At the LDA level, Bi2 Sn1 Te4 (R-3m) (remark: without LO-TO splitting) shows a highest zone-center phonon frequency of 141 cm-1. When Bi2 Sn1 Te4 (R-3m) is measured, the highest zone-centre phonon is 131 cm⁻¹ (single crystal, Raman at 514 nm). At the HSE level, W2Co3Al (Cmmm) (-1.2% biaxial strain in the (001) plane) (remark: without LO-TO splitting) shows a highest zone-center phonon frequency of 469 cm-1. According to r²SCAN, Ag2 Hg1 Se4 Si1 (I-42m) (+6.75% [110]/[001] shear strain) (remark: without LO-TO splitting) has a highest zone-center phonon frequency of 406 cm-1. At the PET-OMAD-S (machine-learned potential) level, Al2 B1 N3 (Cmc21) (remark: without LO-TO splitting) shows a highest zone-center phonon frequency of 900 cm-1. According to GGA-PBEsol, zinc-blende AlN (+3.6% [001]/[110] shear strain) (remark: without LO-TO splitting) has a highest zone-center phonon frequency of 660 cm-1. Measurements on AlN (F-43m) find a highest zone-centre phonon of 646 cm⁻¹ (film, infrared spectroscopic ellipsometry). According to GGA-PBEsol, Ni2 Sr1 Zr1 (P4/mmm) (remark: without LO-TO splitting) has a highest zone-center phonon frequency of 204 cm-1. At the GGA-PBEsol level, Au1 Lu1 O2 (P63/mmc) (remark: without LO-TO splitting) shows a highest zone-center phonon frequency of 689 cm-1. At the HSE level, CaPd3B (P4mm) (remark: without LO-TO splitting) shows a highest zone-center phonon frequency of 482 cm-1. According to PBEsol+D3(BJ), B1 S1 (P-3m1) (using the BSe cell parameters) (remark: without LO-TO splitting) has a highest zone-center phonon frequency of 1020 cm-1. In the lab, unstrained B1 S1 (rhombohedral, gamma-GaS type, R-3m) shows a highest zone-centre phonon of 1047 cm⁻¹ (powder, 300 K, Raman spectroscopy). According to r²SCAN, ZrScAg8 (P4/m) (remark: without LO-TO splitting) has a highest zone-center phonon frequency of 213 cm-1. According to LDA, 1T-SnSe2 (P-3m1) (+1.5% uniaxial strain along [11-20]) (remark: without LO-TO splitting) has a highest zone-center phonon frequency of 241 cm-1. According to MACE-MPA-0+D3(BJ) (machine-learned potential), In7As2Sb5 (R3m) (remark: without LO-TO splitting) has a highest zone-center phonon frequency of 204 cm-1. According to optB88-vdW, NaRa2O6Br (Fm-3m) (remark: without LO-TO splitting) has a highest zone-center phonon frequency of 580 cm-1. At the HSE level, ordered RbCl0.25Br0.75 (Pm-3m) (remark: without LO-TO splitting) shows a highest zone-center phonon frequency of 91 cm-1. At the r²SCAN level, Al5P3NSb (R3m) (remark: without LO-TO splitting) shows a highest zone-center phonon frequency of 686 cm-1. According to GGA-PBEsol, Ag2 Au1 Sn1 (P3m1) (remark: without LO-TO splitting) has a highest zone-center phonon frequency of 162 cm-1. According to sX-LDA, H (P63/mmc) (remark: without LO-TO splitting) has a highest zone-center phonon frequency of 4451 cm-1. According to HISS, TaRuFeZn (F-43m) (remark: doubtful: the result may have an error that comes from the set-up or the analysis; without LO-TO splitting) has a highest zone-center phonon frequency of 226 cm-1. At the r²SCAN+D3(BJ)-ATM level, Hf3 O8 Sn1 (I-42m) (under biaxial strain of +3.6% in the (001) plane, other dimensions fixed) (remark: without LO-TO splitting) shows a highest zone-center phonon frequency of 671 cm-1. At the HISS level, Hg1 Pt1 Ti1 (P4/nmm) (+3.6% [100]/[001] shear strain) (remark: without LO-TO splitting) shows a highest zone-center phonon frequency of 274 cm-1. At the r²SCAN level, MgLaPt2Zn2 (P-3m1) (remark: without LO-TO splitting) shows a highest zone-center phonon frequency of 249 cm-1. According to HSE, Rh2ZnB2 (I4/mmm) (remark: without LO-TO splitting) has a highest zone-center phonon frequency of 697 cm-1. At the r²SCAN level, Al5 Ni4 Pt1 (P4/mmm) (remark: without LO-TO splitting) shows a highest zone-center phonon frequency of 380 cm-1. According to GGA-PBEsol, Sr2Ag2PAs (P-6m2) (remark: without LO-TO splitting) has a highest zone-center phonon frequency of 225 cm-1.